Simulation summary

In the lab, BaSnO3 (Pm-3m) shows a volume of 13.87 Å³/atom (diffraction). DFT (PBEsol) predicts that cubic BaSnO3 (space group Pm-3m) has a V/N of 14 Å³ per atom.

DFT-LDA gives a neutral nickel-on-copper antisite in intermetallic Co3Ni3Cu (space group P63/m, No. 176) (28-atom cell) a DOS near EF (about ±0.4 eV) of 1.228 states/eV per atom, a degree of spin polarisation around EF of -64.14 %, a total magnetic moment per cell of 26.81 Bohr magnetons and a maximum local spin moment of 1.584 Bohr magnetons.

rVV10 gives a bismuth-on-platinum substitution (site 2 of 2) in vanadium platinum telluride (VPt3Te8) (space group P-3m1, No. 164) (1 in 9) an a-axis lattice constant of 4.092 Å, a c of 22.95 Å, a mean distance between the dopant and its 6 nearest neighbours of 3.063 Å and a change in average atomic volume of 3.208 %.

r2SCAN meta-GGA predicts that a (110) slab of intermetallic Ti4MnRh3 (space group P4/mmm, No. 123) (6.3 Å film) has an average nearest-neighbor distance ⟨dNN⟩ of 2.549 Å, a distance between the top and bottom atomic planes of the slab of 4.548 Å and a shortest interatomic distance of 2.428 Å.

DFT-LDA gives a niobium-on-silicon substitution in MgSiO3 post-perovskite (space group Cmcm, No. 63) (1 in 12) a total magnetic moment per cell of 1.001 Bohr magnetons and a maximum local spin moment of 0.733 Bohr magnetons.

DD-PBE0 gives a neutral tin interstitial in zirconium tin oxide (ZrSn2O6) (space group P-31m, No. 162) (27-atom cell) a calculated largest energy gap near the Fermi level of 1.985 eV and a calculated occupied-unoccupied gap of 1.933 eV.

rev-vdW-DF2 predicts that an yttrium-on-lanthanum substitution in lanthanum scandium palladium antimonide (La2ScPd4Sb3) (space group C222, No. 21) (1 in 6) has a DOS near EF (about ±0.4 eV) of 0.500 states/eV per atom.

DFT (PBEsol) gives a (010) slab of hafnium manganese oxide (HfMnO4) (space group P2/c, No. 13) (5.1 Å film) (remark: not the ground state) a magnetization M of 0.5 μ_B/atom.

HSE06 hybrid DFT predicts that a neutral vacant silver site (next to 3 Ag, 2 S and 1 Te) in ordered AgTe0.5S0.5 (space group Pc, No. 7) (32-atom cell) has a calculated largest energy gap near the Fermi level of 0.880 eV and a calculated occupied-unoccupied gap of 0.000 eV.

LAK gives a neutral interstitial lithium atom in ordered PbS0.5Se0.25Te0.25 (space group P-1, No. 2) (32-atom cell, from the pure elements) (remark: doubtful: it includes the strain energy of another functional's geometry) a formation energy of 0.2 eV.

DFT-LDA predicts that Sc2Mo2C3 (space group P-1) has a DOS near EF (about ±0.4 eV) of 0.392 states/eV per atom.

r2SCAN+SOC predicts that ordered GaAs0.375Sb0.625 (space group P1, No. 1) has a DOS near EF (about ±0.4 eV) of 0.030 states/eV per atom.

r2SCAN+D3(BJ) predicts that the (001) surface of MoAl2 (space group Cmcm) (11.0 Å film) has a DOS near EF (about ±0.2 eV) of 0.560 states/eV per atom.

DFT (PBEsol) gives a (11-20) slab of copper indium sulfide (CuInS2) (space group R3m, No. 160) (3.9 Å film) a γ_surf of 0.3 J/m².

SevenNet-0 (machine-learned potential) predicts that strontium ruthenium oxide (SrRuO3) (space group R-3m, No. 166) has a heat of formation of -1.8 eV/atom.

DFT (PBEsol) gives a neutral nitrogen-on-copper antisite in calcium copper nitride (Ca2CuN2) (space group I4/mmm, No. 139) (25-atom cell) (remark: doubtful: the average over energy may be far from the value at the Fermi level itself, and can even change the other way) a DOS near EF (about ±0.4 eV) of 0.361 states/eV per atom.